Computed values

According to HSE06 hybrid DFT, orthorhombic Ru$_5$Al$_6$ (Immm, orthorhombic) has a calculated energy gap of 0.00 eV. At the r2SCAN+SOC level, rhombohedral Hf$_3$Cu$_2$AgS$_8$ (R$\bar{3}$m, rhombohedral) shows a calculated energy gap of 0.00 eV. According to BEEF-vdW, tetragonal W$_2$MoSi$_2$ (P4/mbm, tetragonal) has a calculated energy gap of 0.00 eV. At the HSE06 hybrid DFT level, monoclinic WMo$_2$Te$_6$ (C2/m, monoclinic) shows a calculated energy gap of 0.00 eV. Measurements on SnS2 (hexagonal, P-3m1) at ambient pressure find a band gap of 2.3 eV. According to DFT-LDA, rhombohedral SnS$_2$ (R$\bar{3}$m, rhombohedral) (pressure: 3 GPa) has a calculated energy gap of 0.57 eV. According to HSE06 hybrid DFT, cubic Nb$_6$AlIn (Pm$\bar{3}$, cubic) has a calculated energy gap of 0.00 eV. At the PBEsol+D3(BJ) level, C6F8O4 (P-1) (-1.5% uniaxial strain along [100]) shows a calculated energy gap of 3.04 eV. According to HSE06+D3(BJ), orthorhombic NbMoWReSe$_8$ (Pmm2, orthorhombic) (biaxially strained by +1.5% in the (010) plane, cell otherwise fixed) has a calculated energy gap of 0.00 eV. At the r2SCAN meta-GGA level, rhombohedral Pb$_7$S$_5$SeTe (R3m, rhombohedral) shows a calculated energy gap of 0.70 eV. At the HSE12+SOC level, WCu3Al2 (P63/mmc) shows a calculated energy gap of 0.00 eV. According to PBEsol+SOC, rhombohedral La$_3$Co$_7$Pd$_2$ (R$\bar{3}$m, rhombohedral) has a calculated energy gap of 0.00 eV. According to HSEsol, cubic MoCr$_4$Al (F$\bar{4}$3m, cubic) has a calculated energy gap of 0.00 eV. Measurements on WSe2 (2H, P63/mmc) at ambient pressure find a band gap of 1.2 eV. According to r2SCAN+rVV10, hexagonal WSe$_2$ (P$\bar{6}$m2, hexagonal) (pressure: 1 GPa) has a calculated energy gap of 1.12 eV. According to HSE06 hybrid DFT, trigonal LiIrS$_2$ (P$\bar{3}$m1, trigonal) has a calculated energy gap of 2.18 eV. At the r2SCANh level, orthorhombic CBrN (Pmmn, orthorhombic) shows a calculated energy gap of 6.29 eV. At the HSE06 hybrid DFT level, monoclinic Li$_4$Pb$_2$S$_5$O (Cm, monoclinic) shows a calculated energy gap of 1.27 eV.